DFT results

| crystal | space group | case | method | remark | result | observed |
|---|---|---|---|---|---|---|
| SnSbSe₃ | R-3, #148 | - | HSE06+D3(BJ) | - | theoretical E_g 0.33 eV | - |
| lithium gallium disulfide | I-42d, #122 | - | PET-MAD-S 1.6 (machine-learned potential) | - | atomic volume 20.0 Å³/atom | LiGaS2 (Pna21): volume = 20.01 Å³/atom (diffraction) |
| (101)-oriented Hf₂Ru surface | P4/mmm, #123 | thickness t = 12.3 Å | DFT (PBEsol) | - | workfunction 3.92 eV | - |
| PbBi3Fe3TiO12 | P1 | neutral O vacancy (site 12 of 12), 40-atom cell, from the pure elements | vdW-DF-cx | not the ground state; doubtful: it includes the strain energy of another functional's geometry | formation energy 3.88 eV | - |
| Pd₅Ag₃ | Amm2, #38 | - | PET-OMAD-S (machine-learned potential) | - | atomic volume 15.2 Å³/atom | - |
| NbW₃SSe₇ | Pm, #6 | - | DFT (r2SCAN) | - | DOS within ~0.4 eV of E_F 0.331 states/eV per atom | - |
| Ag₄Hg₂Sn₂Se₇S | Pm, #6 | - | DFT (PBEsol) | - | enthalpy of mixing ΔH_mix from the Pmn21 end members Ag₂HgSnSe₄ and Ag₂HgSnS₄ -0.143 meV per atom | - |
| MgZn2 | C2/c | (001) surface, 7.2 Å film | DFT (r2SCAN) | - | surface formation energy 0.53 J/m^2 | - |
| Nb₂Te₃ | P2₁/m, #11 | neutral Te vacancy (3-fold site), Te-rich case, periodic cell with 30 atoms | hybrid DFT (HSE06) | doubtful: it includes the strain energy of another functional's geometry | formation energy 3.01 eV | - |
| Al₂Te₂Se | I4₁md, #109 | - | DFT (r2SCAN) | - | atomic volume 34.9 Å³/atom | - |
| (110)-oriented Ir₅CuAl₄ surface | P4/mmm, #123 | thickness t = 8.4 Å | hybrid DFT (HSE06) | - | theoretical E_g 0.00 eV | - |
| Sc5CoGa4 | P4/mmm | (110) surface, 4.5 Å film | DFT (r2SCAN) | - | DOS within ~0.2 eV of E_F 0.703 states/eV per atom; spin polarization near the Fermi level -7.31 %; largest local magnetic moment (spin contribution) 1.447 Bohr magnetons | - |
| Ga₂Al₄P₅As | Cm, #8 | substitutional Sn on the Al site (site 3 of 4), 1/12 substitution | DFT (LDA) | - | theoretical largest spacing between adjacent energy levels near the Fermi level 1.380 eV; theoretical electronic gap between occupied and empty levels 0.000 eV | - |
| Sr₃Au₂Sn₃Pb | Cm, #8 | - | DFT (PBEsol) | - | formation energy -0.63 eV/atom | - |
| Zr₂PdNiGe₄ | Pm, #6 | substitutional In on the Ge site (next to 3 Ge, 2 Ni, 2 Pd and 2 Zr), 1/16 substitution | DFT (LDA) | - | DOS within ~0.4 eV of E_F 0.381 states/eV per atom | - |
| PdTi₂Ge₂ | P4/mbm, #127 | - | DFT (r2SCAN) | - | atomic volume 15.7 Å³/atom | - |
| Rb₂KNaCu₂As₂ | Pm, #6 | - | DFT (PBEsol) | doubtful | static dielectric constant κ 13.2 | - |
| MoCoNi₂ | - | (001)-cut slab, film thickness ca. 8 Å, {0001} surface in the underlying hexagonal setting, Ir substitution at the outermost Co positions | DFT (r2SCAN) | - | workfunction 5.27 eV | - |
| (11-20)-oriented Mg₄PtSi₂ surface | R-3m, #166 | thickness t = 4.4 Å | HISS | - | theoretical E_g 0.00 eV | - |
| (010)-oriented beta-UCdO₄ surface | - | thickness t = 3.5 Å | DFT (r2SCAN) | - | E_vac − E_VBM 6.92 eV | - |
| (010)-oriented Ni₃Sb₂As₂ surface | P2₁/c, #14 | thickness t = 6.4 Å | DFT (r2SCAN) | - | theoretical E_g 0.00 eV | - |
| metallic rhodium | - | substitutional Mo dopant, 1/27 substitution | DFT (r2SCAN) | - | DOS within ~0.4 eV of E_F 1.202 states/eV per atom | - |
| Ta4CoP | I422 | Te substituting for P, 1 in 4 | DFT (PBEsol) | - | energy of substitution 3.50 eV | - |
| (110)-oriented wolframite-type scandium orthotantalate surface | - | thickness t = 11.0 Å | DFT (PBEsol) | - | surface formation energy 1.48 J/m^2 | - |